Formula, Symmetry, System, Method, Computed minimum direct band gap [eV], experiment
HfZr2TiSe8, P2/m, -1% biaxial strain in the (100) plane, r2SCAN+D3(BJ), 0.335, -
tetragonal LaYAl2O6, P4/mmm, -, DFT-PBEsol, 3.430, -
trigonal InGaSSe, P3m1, "biaxial ε∥ = -2.4%, (0001) plane", r2SCAN+D4, 1.520, -
Mg2PBr, R3m, -, DFT (LDA), 0.237, -
trigonal SrGeMoO6, P312, -, GW (G0W0@PBE), 3.574, -
orthorhombic KScHf2O6, Amm2, -, PBE0, 6.258, -
orthorhombic Sb2Se3, Pnma, +1% biaxial strain in the (100) plane, HSE06@PBE, 1.467, "unstrained Sb2Se3 (orthorhombic, Pnma): smallest direct gap 1.17 eV (298 K)"
tetragonal PbTiO3, -, uniaxial [110] strain of +1.6%, HSEsol, 3.281, -
tetragonal BaCdPF, P4/nmm, -, GW (G0W0@PBE), 1.875, -
trigonal Ga3AlSb4, P3m1, -, DFT (r2SCAN), 0.427, -
monoclinic Y3Sc4AlN8, Pm, -, DFT (r2SCAN), 0.662, -
CdI2-type NiO2, -, "biaxial ε∥ = -0.5%, (0001) plane", DFT-PBE, 1.084, -
monoclinic LaLuO3, P21/m, -, HSE06@PBE, 6.022, "LaLuO3 (Pnma): optical gap 5.6 eV (at an unstated temperature, on a single crystal)"
CuTaO3, R-3c, at 6 GPa, DFT-PBEsol, 0.828, "CuTaO3 (R-3c) at ambient pressure: band gap 2.23 eV (powder, diffuse reflectance)"
hexagonal Ta3SeI7, P63mc, external pressure of 8 GPa, PBE0@PBE, 1.893, -
cubic Pb2TiSnO6, Fm-3m, uniaxial [110] strain of +1%, DFT-PBE, 2.505, -